AgIn (R-3m) (+3% biaxial strain in the (0001) plane, other dimensions held) was studied in DFT-PBEsol, where its ⟨dNN⟩ equals 2.976 Å, its minimum first-shell distance around In equals 2.976 Å and its longest In bond length in the first coordination shell equals 3.264 Å.
Within DFT-PBE, 10H-ZnS (P63mc) (-1.6% biaxial strain in the (0001) plane) is found to have an electron effective mass m* of 0.17 m_0. When unstrained ZnS (F-43m) is measured, the electron mass is 0.2 m_e (infrared cyclotron resonance in pulsed fields).
Within SevenNet-0 (machine-learned potential), Ag₂InSn (P3m1) (+1% (0001) biaxial strain) is found to have a cell volume per atom of 22.9 A^3/atom.
Hf3ZrTiN5 (Imm2) (-0.75% biaxial strain in the (001) plane) was studied in SevenNet-l3i5 (machine-learned potential), where its cell volume per atom equals 11.4 A^3/atom.
Sn₃GeSi₂ (P3m1) (+1% biaxial strain in (101̄0), no Poisson relaxation) was studied in HSE03 (remark: doubtful: the gap is so narrow that the bands may be crossed or inverted), where its calculated band gap equals 0.07 eV.
Cs₂S₃ (dicesium trisulfide) (Cmc2₁) (+5.4% [010]/[001] shear strain) was studied in r2SCAN+rVV10, where its strain energy Es equals 2.075 meV atom⁻¹ and its τ_shear equals 0.368 GPa.
An atomically thin sheet of BiSbBr₆ was studied in HSE06@PBE, where its electron affinity (EA) equals 3.88 eV.
Within DFT-r2SCAN, CsMn₄O₈ (I4/m) is found to have a magnetic moment of 1.00 Bohr magnetons per atom.
Within DFT-PBEsol, ordered MgSn₀.₅Si₀.₅N₂ (I4̄) (+3% (001) biaxial strain) is found to have a lattice parameter along the a axis of 4.852 Å, a length of lattice vector c of 8.402 Å, a density of 4.221 g/cm³, a ⟨dNN⟩ of 1.896 Å, a minimum first-shell distance around Mg of 2.092 Å and a longest Mg bond length in the first coordination shell of 2.151 Å.
Within MACE-MPA-0 (machine-learned potential), ZrRuCo5Ge6 (Cmm2) (+3% biaxial strain in the (010) plane) is found to have a strain energy Es of 23.67 meV atom⁻¹ and a mean biaxial stress (tension positive) of 8.547 GPa.
KSrZrNbO6 (P4/nmm) was studied in MACE-MPA-0 (machine-learned potential), where its Hill shear modulus equals 78.81 GPa, its Young's modulus (Voigt–Reuss–Hill average) equals 201.8 GPa, its highest Γ-point phonon frequency of the simulation cell equals 834.1 1/cm, its energy relative to the ordered F4̄3m structure equals 22.89 meV atom⁻¹, its Poisson's ratio (Voigt–Reuss–Hill average) equals 0.281 and its polycrystalline longitudinal sound velocity equals 7.353 km s⁻¹.
Within DFT-PBEsol, FeSb₂ (iron diantimonide) (Pnnm) (remark: without LO-TO splitting) is found to have a highest Γ-point phonon frequency of 291 1/cm. In experiments on it, the highest zone-centre phonon is 276.9 cm⁻¹ (orthorhombic Pnnm, single crystal, 5 K, infrared reflectance).